First-principles data

Q: What does rev-vdW-DF2 give for BSe (space group R3m)?
A: The mean atomic volume is 16.3 Å3/atom.

Task: estimate the DFT-r2SCAN result for NiAs-type NbS (space group P63/mmc) (-3% uniaxial strain along [1-100]).
Answer: mean atomic volume 15.4 Å3/atom
Measurements on unstrained NbS (P63/mmc) find a volume of 15.42 Å³/atom (diffraction).

Q: What does DFT-r2SCAN give for W2Co3Ni3 (space group R32)?
A: The mean atomic volume is 11.6 Å3/atom.

Q: What does DFT-r2SCAN give for CaNaAuGeS4 (space group C2) (-3% (010) biaxial strain)?
A: The mean atomic volume is 22.7 Å3/atom.

Task: estimate the PET-OMAD-S (machine-learned potential) result for CuSbN2 (space group I-42d).
Answer: mean atomic volume 13.1 Å3/atom

Task: estimate the DFT-PBEsol result for NaAgZnSnS4 (space group I-4) (+1% (100) biaxial strain).
Answer: mean atomic volume 23.3 Å3/atom

Task: estimate the SevenNet-0 (machine-learned potential) result for PtZn7 (space group Fm-3m) (+1% (110) biaxial strain).
Answer: mean atomic volume 14.4 Å3/atom

Task: estimate the DFT-PBEsol result for CoPd2Sb8 (space group P-1).
Answer: mean atomic volume 22.9 Å3/atom

Q: What does DFT-PBEsol give for TeSe3O (space group P1) (uniaxially strained by +3% along [010])?
A: The mean atomic volume is 24.4 Å3/atom.

Q: What does DFT-r2SCAN give for InTa3Bi5 (space group P6/mmm) (-3% (10-10) biaxial strain)?
A: The mean atomic volume is 28.1 Å3/atom.

Task: estimate the DFT-r2SCAN result for Mg2ZnSe2Te (space group I-4m2).
Answer: mean atomic volume 27.3 Å3/atom

Task: estimate the DFT (LDA) result for 3R-NbS2 (uniaxially strained by +2% along [11-20]).
Answer: mean atomic volume 18.2 Å3/atom

Q: What does mBEEF give for Zr4TiSe5 (space group C2/m)?
A: The mean atomic volume is 21.5 Å3/atom.

Q: What does DFT-PBEsol give for LaPtAu2 (space group C2/c) (+0.8% uniaxial strain along [100])?
A: The mean atomic volume is 21.1 Å3/atom.

Task: estimate the PET-OMat-S (machine-learned potential) result for TaNbWMo (space group P4222).
Answer: mean atomic volume 17.0 Å3/atom

Q: What does DFT-PBEsol give for InAl2NSb2 (space group Cm)?
A: The mean atomic volume is 22.2 Å3/atom.

Task: estimate the PET-OMat-S (machine-learned potential) result for Ta2Ru (space group C2/m) (uniaxially strained by +2.4% along [100]).
Answer: mean atomic volume 17.0 Å3/atom

Q: What does r2SCAN+rVV10 give for ZrNbSe3Te (space group Pm) (+3% biaxial strain in the (001) plane)?
A: The mean atomic volume is 25.9 Å3/atom.

Task: estimate the PET-OMat-S (machine-learned potential) result for Co5PtCu (space group I4mm).
Answer: mean atomic volume 11.8 Å3/atom

Task: estimate the DFT-r2SCAN result for RbMg3CdP3 (space group Pmm2).
Answer: mean atomic volume 24.5 Å3/atom

Q: What does DFT-r2SCAN give for IrRu5 (space group Cmmm) (at 3 GPa)?
A: The mean atomic volume is 13.6 Å3/atom.

Task: estimate the DFT-r2SCAN result for LaF3 (space group P63/mmc).
Answer: mean atomic volume 13.7 Å3/atom
In the lab, it shows a volume of 13.70 Å³/atom (diffraction).

Q: What does PET-OMat-S (machine-learned potential) give for Bi3MnFeSb3O14 (space group R-3m) (remark: not the ground state)?
A: The mean atomic volume is 13.4 Å3/atom.

Q: What does PET-OMAD-S+D3(BJ) (machine-learned potential) give for CBr3F (space group Pnma) (at a pressure of 6 GPa)?
A: The mean atomic volume is 19.0 Å3/atom.